First-principles data

| Compound | Symmetry | Case | Theory | Remark | Result | measured |
|---|---|---|---|---|---|---|
| Sc8Sn3GeN2 | Amm2 | - | PET-MAD-S 1.6 (machine-learned potential) | - | formation energy -1.18 eV/atom | - |
| NaBa2RuO6 | - | (110) film, about 12 Å thick, with C for the outermost O | DFT (PBEsol) | - | mean nearest-neighbour (NN) spacing 2.010 Å; out-of-plane distance between the outermost atoms 12.42 Å; distance from a substituted site to the nearest host atom in the film 2.114 Å | - |
| AlB3P2As2 | P3m1 | neutral As vacancy (4-fold site), 32-atom cell | r2SCAN meta-GGA | - | avg. 1NN radial relaxation around the defect (+ outward, − inward) -0.224 Å; largest displacement of a host atom 0.356 Å | - |
| TiMo4S8Se2 | - | sheet | HSE06 hybrid DFT | - | calculated widest band gap in the vicinity of the Fermi level 0.792 eV; calculated highest occupied to lowest unoccupied eigenvalue gap 0.187 eV | - |
| V5Cr(100) surface | Cmmm | 8.3 Å thick film | DFT-LDA | - | density of states N(E) averaged over approximately EF ± 0.2 eV 1.423 states/eV per atom | - |
| YbAuSb(10-10) surface | P6_3mc | 16.1 Å thick film | r²SCAN+D4+SOC | - | calculated electronic band gap 0.00 eV | - |
| Ga2PAs | P4/mmm | - | vdW-DF3-opt2 | - | density of states N(E) averaged over approximately EF ± 0.4 eV 0.509 states/eV per atom | - |
| Mg2STe(11-20) surface | R3m | 8.5 Å thick film | r²SCAN+D4+SOC | - | CBM depth below vacuum 2.96 eV | - |
| Rh2AgZn3 | Cmmm | neutral Ag vacancy, supercell size: 24 atoms | DFT (PBEsol) | - | density of states N(E) averaged over approximately EF ± 0.4 eV 0.282 states/eV per atom | - |
| Au3Cu | R-3m | - | r²SCAN+SOC | - | density of states N(E) averaged over approximately EF ± 0.2 eV 0.285 states/eV per atom; average band velocity magnitude at EF 11.92 10⁵ m/s | - |
| Cd2Sn2PAs3 | C2 | Tl at the Cd position, sublattice concentration 1/8 | r²SCAN+D3(BJ)-ATM | - | calculated highest occupied to lowest unoccupied eigenvalue gap 0.000 eV | - |
| Sc5GeS4 | I4/m | (001) surface, 10.4 Å film | r²SCAN-L | - | density of states N(E) averaged over approximately EF ± 0.2 eV 0.421 states/eV per atom | - |
| 2H-molybdenum diselenide | - | Na at the Mo position, sublattice concentration 1/8 | r²SCAN+D3(BJ) | - | substitution energy E_sub 4.38 eV | - |
| CsLi2Sb(100) surface | Pmmn | 19.1 Å thick film | HSE06 hybrid DFT | - | valence band maximum below the vacuum level 3.66 eV | - |
| chalcopyrite MgSiP2 | I-42d | - | HISS | - | calculated widest band gap in the vicinity of the Fermi level 2.301 eV; calculated highest occupied to lowest unoccupied eigenvalue gap 2.301 eV | band gap = 2.34 eV (chalcopyrite, UV-vis-NIR transmittance) |
| InAlSb2 | P-4m2 | - | SOGGA11 | - | calculated widest band gap in the vicinity of the Fermi level 0.700 eV; calculated highest occupied to lowest unoccupied eigenvalue gap 0.700 eV | - |
| Zr3Ti3NbN7 | R3m | - | MACE-MPA-0 (machine-learned potential) | - | c44 161.6 GPa; Poisson's ratio from the Hill-averaged bulk and shear moduli 0.287 | - |
| Si2C | Cm | - | DFT (PBEsol) | - | density of states N(E) averaged over approximately EF ± 0.4 eV 0.186 states/eV per atom | - |
| ZrCo4Ge6(100) surface | I-42m | 9.2 Å thick film | HSE06 hybrid DFT | doubtful: it includes the strain energy of another functional's geometry | surface energy 1.76 J m-2 | - |
| Hf4GaSnN2 | P-6m2 | neutral Ga antisite on the Hf site (site 1 of 2), supercell size: 32 atoms | r2SCAN meta-GGA | - | density of states N(E) averaged over approximately EF ± 0.4 eV 0.353 states/eV per atom | - |
| GdPt2In | - | (10-10) film, thickness ≈ 8 Å, Y substituted for the outermost Gd | DFT (PBEsol) | - | net magnetization 0.88 μB per atom | - |
| NbTi2SiC4 | P3m1 | B at the C position (next to 3 Si and 1 Ti), sublattice concentration 1/16 | HSE06 hybrid DFT | doubtful: it includes the strain energy of another functional's geometry | substitution energy E_sub 0.90 eV | - |
| Hf3GaN | Cmcm | neutral interstitial Hf, 30-site supercell, all Δμ = 0 relative to the elemental phases | PET-MAD-S 1.6 (machine-learned potential) | - | defect formation enthalpy ΔHf 5.63 eV | - |
| trititanium aluminide(100) surface | I4/mmm | 5.9 Å thick film | DFT (PBEsol) | - | work function 3.88 eV | - |